Calculated properties

We ran DFT-PBEsol on WCo2Ni2Si7 [R3m] (+1% biaxial strain in the (0001) plane, other dimensions held) and found that its density of states within about 0.4 eV of the Fermi level is 0.347 states/eV per atom, its energy relative to the unstrained cell is 3.434 meV/atom and its mean in-plane stress, positive in tension is 4.072 GPa. We ran vdW-DF on ordered ZrSSe0.5Te0.5 [#6] and found that its density of states within about 0.4 eV of the Fermi level is 0.364 states/eV per atom. We ran DFT-PBEsol on VMn2 [P63/mmc] (on the lattice of TiMn2) (remark: doubtful: the average over energy may be far from the value at the Fermi level itself, and can even change the other way) and found that its density of states within about 0.4 eV of the Fermi level is 1.582 states/eV per atom. When SnPbGe2 [#8] is calculated with DFT-PBEsol, the density of states within about 0.4 eV of the Fermi level is 0.147 states/eV per atom. When W3ReS2Se6 [#6] is calculated with DFT (LDA), the density of states within about 0.4 eV of the Fermi level is 0.207 states/eV per atom. We ran DFT-PBEsol on HfTaMoC3 [#164] and found that its density of states within about 0.4 eV of the Fermi level is 0.349 states/eV per atom. We ran DFT-PBE on Ti5HfCN5 [Cm] (+1% uniaxial strain along [100], other dimensions held) and found that its density of states within about 0.4 eV of the Fermi level is 0.369 states/eV per atom, its energy relative to the unstrained cell is 1.509 meV/atom and its uniaxial stress, positive in tension is 4.979 GPa. When Sr2Cu3InO7 [Pmmm] is calculated with DFT (r2SCAN), the density of states within about 0.4 eV of the Fermi level is 0.208 states/eV per atom. When ordered W0.5Mo0.5Zn6 [#166] (-4.5% biaxial strain in the (0001) plane, other dimensions held) is calculated with PW91 (remark: doubtful), the density of states within about 0.4 eV of the Fermi level is 0.365 states/eV per atom and the spin polarisation near the Fermi level is -11.92 %. When Cu12Sn3Sb [Pmm2] is calculated with DFT (r2SCAN), the density of states within about 0.4 eV of the Fermi level is 0.231 states/eV per atom. When MnP-type IrSi is calculated with DFT-PBEsol, the density of states within about 0.4 eV of the Fermi level is 0.363 states/eV per atom. We ran DFT (r2SCAN) on InAgO [#67] (remark: doubtful: the average over energy may be far from the value at the Fermi level itself, and can even change the other way) and found that its density of states within about 0.4 eV of the Fermi level is 0.121 states/eV per atom. We ran DFT (LDA) on Ag12Sn3Sb [#25] (+1.6% uniaxial strain along [001]) and found that its density of states within about 0.4 eV of the Fermi level is 0.268 states/eV per atom. We ran WC on Cu2ZnPbS4 [Pmn21] and found that its density of states within about 0.4 eV of the Fermi level is 0.402 states/eV per atom. When MnVNP [#9] (-0.8% biaxial strain in the (001) plane) is calculated with DFT (LDA) (remark: doubtful: the average over energy may be far from the value at the Fermi level itself, and can even change the other way), the density of states within about 0.4 eV of the Fermi level is 0.749 states/eV per atom. When FeNbAs2Cl2 [#187] (spins alternating (10-10) planes) is calculated with DFT (r2SCAN), the density of states within about 0.4 eV of the Fermi level is 0.394 states/eV per atom and the largest spin moment on one atom is 2.134 μB. We ran PW91 on Ti2NbMoAl12 [#47] (-0.5% biaxial strain in the (100) plane) and found that its density of states within about 0.4 eV of the Fermi level is 0.298 states/eV per atom. We ran r2SCAN+D4 on AlB2Sb3 [#187] and found that its density of states within about 0.4 eV of the Fermi level is 0.310 states/eV per atom. When Ti3NbAl2C2 [#187] is calculated with DFT-PBEsol, the density of states within about 0.4 eV of the Fermi level is 0.362 states/eV per atom. We ran RPBE on Al3B4N6P [#44] and found that its density of states within about 0.4 eV of the Fermi level is 0.075 states/eV per atom. When unstrained YFe3 (R-3m) is measured, the ordered moment is 1.77 μB (polycrystal, for Fe, 2 K, mean over Fe sites). We ran DFT (r2SCAN) on YFe3 [#166] (+2% biaxial strain in the (0001) plane) and found that its density of states within about 0.4 eV of the Fermi level is 0.680 states/eV per atom, its spin polarisation near the Fermi level is -51.57 % and its largest spin moment on one atom is 2.601 μB. We ran DFT-PBEsol on ordered Hf0.25Zr0.75Si2 [#38] and found that its density of states within about 0.4 eV of the Fermi level is 0.241 states/eV per atom. We ran DFT-PBEsol on delta-MoN [#186] (-0.75% biaxial strain in the (0001) plane) and found that its density of states within about 0.4 eV of the Fermi level is 0.411 states/eV per atom, its energy relative to the unstrained cell is 2.714 meV/atom and its mean in-plane stress, positive in tension is -5.032 GPa. We ran DFT (LDA) on In3Cu5O4 [#8] (remark: doubtful: the average over energy may be far from the value at the Fermi level itself, and can even change the other way) and found that its density of states within about 0.4 eV of the Fermi level is 0.194 states/eV per atom.